DFT results

When Hf₃Co₂CuAu₂ (space group Ama2) is calculated with PBEsol, the computed band-gap energy is 0.0 eV.
We ran r2SCAN on an O dopant on a Cl site (O_Cl) in K₂SCl₆ (space group Fm3̄m) (substituted fraction x = 1/24) and found that its unit-cell edge length a is 9.694 Å, its mean separation between the doped site and its nearest neighbour (NN) is 1.445 Å and its per-atom volume change ΔV/V_0 is -1.145 %.
We ran WC on ScSbO₄ (space group Cmmm) and found that its computed band-gap energy is 1.5 eV.
We ran r²SCAN-L on LiY₃ (space group P6₃/mmc) (remark: doubtful: it includes the strain energy of another functional's geometry) and found that its alloy formation energy referenced to the P63/mmc phases of lithium and yttrium is 194.5 meV atom⁻¹.
When a Pd dopant on a Pt site (Pd_Pt) in BaPtSnGe₂ (space group I4mm) (substituted fraction x = 1/5) is calculated with r²SCAN+SOC, the density of states within about 0.4 eV of the Fermi energy is 0.347 states/eV per atom.
We ran r²SCAN+SOC on Ga7Te10 (space group R32) (remark: doubtful: it includes the strain energy of another functional's geometry) and found that its ΔH_f is -0.4 eV atom⁻¹. Experimentally, Ga7Te10 (R32) has a formation enthalpy of -958 kJ/mol (relying on a tabulated enthalpy of Ga₂Te₃, at 298 K, by the electromotive force method).
We ran HSEsol on a neutral vacant Lu site (Va_Lu) (3-fold site) in Lu₅Rh₃ (space group P6₃/mcm) (supercell size: 32 atoms) and found that its density of states within about 0.4 eV of the Fermi energy is 0.494 states/eV per atom.
We ran PET-MAD-S 1.6+D3(BJ) (machine-learned potential) on tetragonal SnTiO₃ (space group P4mm) and found that its volume is 13 Å³/atom.
When a Ti dopant on a Zr site (Ti_Zr) in ZrMnFeP₂ (space group I4̄m2) (substituted fraction x = 1/5) is calculated with HSE06, the substitution energy is 1.1 eV.
When YScTa₂N₄O₂ (space group Cm) is calculated with PBEsol, the volume is 12 Å³/atom.
When CsRbO (space group R3m) is calculated with PBEsol, the Voigt–Reuss–Hill shear modulus is 3.35 GPa, the E_Hill is 8.38 GPa, the C11 is 23.34 GPa, the C12 is 6.16 GPa and the C13 is 2.27 GPa.
We ran HSE06 on the (100) face of Cs₂MoOCl₅ (space group I4mm) (film thickness 3.6 Å) and found that its avg. NN distance r_NN is 2.488 Å, its separation of the film's two opposite outermost atomic planes is 3.385 Å and its shortest interatomic distance d_min is 1.660 Å.
When a Si dopant on a Hf site (Si_Hf) in cotunnite HfO₂ (space group Pnma) (substituted fraction x = 1/16) is calculated with r2SCAN, the unit-cell edge length a is 5.495 Å, the unit-cell parameter b is 3.374 Å, the lattice constant c is 6.493 Å, the mean dopant–neighbour distance over the 9 closest atoms is 2.253 Å and the per-atom volume change ΔV/V_0 is 1.169 %.
We ran MACE-MPA-0 (machine-learned potential) on Co₃Ni₂ (space group R3̄m) and found that its volume is 11 Å³/atom.
When the (101̄0) face of KRhSe₂ (space group P3̄m1) (film thickness 6.6 Å) is calculated with optB88-vdW (remark: doubtful: it includes the strain energy of another functional's geometry), the γ_surf is 0.7 J m-2.
We ran r2SCAN on the (101) face of Pt₄AgCu₅ (space group P4/mmm) (film thickness 5.4 Å) and found that its avg. NN distance r_NN is 2.553 Å, its separation of the film's two opposite outermost atomic planes is 5.025 Å and its shortest interatomic distance d_min is 2.466 Å.
We ran r²SCAN+SOC on Ti₂AlN MAX phase and found that its density of states within about 0.4 eV of the Fermi energy is 0.427 states/eV per atom.
When a neutral vacant Se site (Va_Se) (site 2 of 3) in Mg₂Zn₄Se₃Te₃ (space group Cm) (supercell size: 36 atoms) is calculated with r²SCAN+D4, the computed largest gap near E_F is 1.750 eV and the computed highest occupied to lowest unoccupied eigenvalue gap is 1.750 eV.
We ran r2SCAN on CaAuAs (space group P6̄m2) and found that its unit-cell edge length a is 4.363 Å, its lattice constant c is 4.139 Å, its mass per unit volume is 7.593 g cm⁻³, its avg. NN distance r_NN is 2.766 Å and its shortest interatomic distance d_min is 2.519 Å.
We ran mBEEF on the (10-10) surface of La3ZnAl3Si2 (space group P-62m) (18.7 Å film) and found that its vacuum work function is 2.5 eV.
When a Hg dopant on an Al site (Hg_Al) in Ca₃Al₃Si₂NbO₁₄ (space group P321) (substituted fraction x = 1/6) is calculated with LDA, the net magnetic moment of the simulation cell (spin only) is 1 Bohr magnetons and the max. atomic spin moment m_s is 0.220 Bohr magnetons.
We ran PBEsol on the (110) face of Fe₂CoPtB₂ (space group Fmm2) (film thickness 3.7 Å) and found that its vacuum work function is 4.8 eV.
We ran HSE06 on the (100) surface of YSc2Sb3 (space group I4/mmm) (4.2 Å film) and found that its computed smallest direct gap is 1.592 eV.
When the (110) face of HfAgCuIn (space group F4̄3m) (film thickness 13.8 Å) is calculated with r2SCAN (remark: doubtful: the cells may differ in a second way, such as a distortion that only some of them made, so their differences needn't come from the stated change), the density of states within about 0.2 eV of the Fermi energy is 0.392 states/eV per atom.